Calculated properties

| crystal | symmetry | system | functional | remark | highest-frequency Γ mode without LO–TO splitting [cm⁻¹] | experimental value |
|---|---|---|---|---|---|---|
| ZrSiTe | P4/nmm | under biaxial strain of -0.5% in the (100) plane | PET-OMat-S+D3(BJ) (machine-learned potential) | without LO-TO splitting | 350 | - |
| ilmenite LiNbO₃ | - | - | GGA-PBEsol | without LO-TO splitting | 774 | highest zone-centre phonon 738 cm⁻¹ (powder, Raman scattering) |
| rock-salt ScS | Fm-3m | - | DFT-LDA | without LO-TO splitting | 342 | - |
| GaSi₁₁ | Cm | - | PET-MAD-S 1.6 (machine-learned potential) | without LO-TO splitting | 392 | - |
| Sr₂H₂ClBr | P4mm | strained +2.25% in shear between [110] and [001] | GGA-PBEsol | without LO-TO splitting | 939 | - |
| MoRh | R-3m | under biaxial strain of +1% in the (0001) plane | GGA-PBEsol | without LO-TO splitting | 179 | - |
| Ca₂CuFeO₄ | P4/mmm | - | rigid-ion Morse (force field) | doubtful: it relaxed to a cell whose proportions differ from the given one's by over 8%; without LO-TO splitting | 684 | - |
| MnP-type NiSi | Pnma | at p = 5 GPa | PET-OMAD-S (machine-learned potential) | without LO-TO splitting | 423 | NiSi (Pnma): highest zone-centre phonon 398 cm⁻¹ (film, Raman scattering at room temperature) |
| ordered InP₀.₅Sb₀.₅ | P3m1 | - | PET-OMAD-S (machine-learned potential) | without LO-TO splitting | 289 | - |
| ordered Ga₀.₅Al₀.₅As | P3m1 | - | GGA-PBE | without LO-TO splitting | 346 | - |
| α-Sn | Fd-3m | - | LAK | without LO-TO splitting | 166 | Sn (diamond cubic (alpha-Sn), Fd-3m): highest zone-centre phonon 198 cm⁻¹ (film, 300 K, Raman spectroscopy) |
| Pb₇S₄Se₃ | R-3m | - | PET-OMat-S (machine-learned potential) | without LO-TO splitting | 215 | - |